At the MACE-MPA-0 (machine-learned potential) level, tetragonal CaZn3Ga intermetallic (space group I4mm) shows an average volume per atom of 19.5 Å3/atom.

According to r²SCAN, monoclinic scandium gallium aluminum nitride (ScGa3Al2N6) (space group P2) has an average volume per atom of 11.6 Å3/atom.

According to r²SCAN, triclinic Hf2Pt2ZnCd intermetallic (space group P-1) has an average volume per atom of 17.8 Å3/atom.

At the PET-OMAD-S+D3(BJ) (machine-learned potential) level, triclinic Ga7AlIn4P6As6 (space group P1) shows an average volume per atom of 22.4 Å3/atom.

At the r²SCAN level, rhombohedral barium lanthanum yttrium oxide (Ba3La2Y2O9) (space group R3) shows an average volume per atom of 18.4 Å3/atom.

According to GGA-PBEsol, tetragonal Y4AgAl3 intermetallic (space group P4/mmm) has an average volume per atom of 22.8 Å3/atom.

At the rev-vdW-DF2 level, monoclinic SbAs5S3Se6 (space group Cm) shows an average volume per atom of 23.0 Å3/atom.

At the PET-OMAD-S+D3(BJ) (machine-learned potential) level, triclinic YAsS4 (space group P-1) shows an average volume per atom of 22.1 Å3/atom.

According to GGA-PBEsol, orthorhombic PtNiCuRu intermetallic (space group Imm2) has an average volume per atom of 12.7 Å3/atom.

According to r²SCAN, BaPbVO4 (space group Cmcm) has an average volume per atom of 14.2 Å3/atom.

According to PET-OMat-S (machine-learned potential), hexagonal Sc2PdGa3 intermetallic (space group P6_3/mmc) has an average volume per atom of 17.5 Å3/atom.

At the r²SCAN level, rhombohedral potassium rubidium cadmium phosphide (KRb3CdP2) (space group R3m) shows an average volume per atom of 39.5 Å3/atom.

At the r²SCAN level, orthorhombic hafnium nitride (Hf4N) (space group Cmmm) shows an average volume per atom of 18.5 Å3/atom.

At the EAM (force field) level, triclinic AuCuNiPt3Co2 (space group P-1) shows an average volume per atom of 13.1 Å3/atom.

According to GGA-PBEsol, orthorhombic NbW intermetallic (space group Amm2) has an average volume per atom of 16.5 Å3/atom.

According to MACE-MPA-0 (machine-learned potential), tetragonal nickel diselenide (space group I4_1/amd) has an average volume per atom of 20.4 Å3/atom. As measured, NiSe2 (Pa-3) has a volume of 17.65 Å³/atom (diffraction).

According to r²SCAN+rVV10, orthorhombic titanium cobalt germanide (TiCoGe) (space group Cmc2_1) has an average volume per atom of 13.7 Å3/atom.

According to r²SCAN, Sc4S3 (space group Cmmm) has an average volume per atom of 19.2 Å3/atom.

According to r²SCAN, tetragonal Ba5Ca intermetallic (space group P4/mmm) has an average volume per atom of 61.2 Å3/atom.

According to GGA-PBEsol, MnP-type palladium monogermanide (space group Pnma) has an average volume per atom of 15.8 Å3/atom. In experiments on it, the volume is 15.75 Å³/atom (diffraction).

According to r²SCAN, hexagonal zirconium germanide (Zr2Ge) (space group P-62m) has an average volume per atom of 20.3 Å3/atom.

According to r²SCAN, monoclinic Ti3Nb2Cr2 intermetallic (space group C2/m) has an average volume per atom of 15.5 Å3/atom.

At the GGA-PBEsol level, tetragonal strontium gold bismuth antimonide (Sr4Au4BiSb) (space group P4/m) shows an average volume per atom of 27.2 Å3/atom.

At the PET-OMat-S (machine-learned potential) level, monoclinic NbW2Mo8 intermetallic (space group C2/m) shows an average volume per atom of 16.1 Å3/atom.